First-principles data

BaTi2O5 (C2/m), +3% biaxial strain in the (001) plane by DFT-PBE → calculated smallest direct gap 2.273 eV
PbCl2-type Cl₂Sn, +1.5% biaxial strain parallel to (100) by rev-vdW-DF2 → calculated smallest direct gap 3.299 eV [measured: unstrained Cl2Sn (Pnma): band gap 3.9 eV (300 K, diffuse reflectance)]
tetragonal InLiO₂ (P4/nmm), +0.75% biaxial strain parallel to (001) by GW (G0W0 from PBEsol) → calculated smallest direct gap 2.672 eV
orthorhombic Hf₃O₈Sn (Cmmm) by HSE06@PBE → calculated smallest direct gap 4.484 eV
trigonal AlO₄Sb (P3₁21), +1.5% biaxial strain parallel to (0001) by HSE06@PBE → calculated smallest direct gap 4.496 eV
KPb2PI2 (P-6m2), at 2 GPa by revPBE (remark: doubtful: the gap is so narrow that the bands may be crossed or inverted) → calculated smallest direct gap 0.311 eV
rhombohedral BiLiO₆Pb₂ (R3) by HSE06@PBE → calculated smallest direct gap 2.143 eV
hexagonal ClK (P6₃/mmc) by DFT (r2SCAN) → calculated smallest direct gap 5.241 eV [measured: ClK (Fm-3m): band gap 8.4 eV (direct)]
hexagonal SeZn (P6₃mc), lattice parameters set to ZnS values by PBE+SOC → calculated smallest direct gap 1.960 eV [measured: unstrained SeZn (wurtzite, P63mc): band gap 2.8 eV]
rhombohedral AlNi₂PTi₂ (R3m), lattice parameters set to Ti₂Pt₂AlP values by DFT-PBE → calculated smallest direct gap 0.391 eV
trigonal MgSSeZn (P3m1) by vdW-DF-C09 → calculated smallest direct gap 2.066 eV
InGa3Se3S (P3m1), -1% biaxial strain in the (0001) plane by DFT (LDA) → calculated smallest direct gap 0.709 eV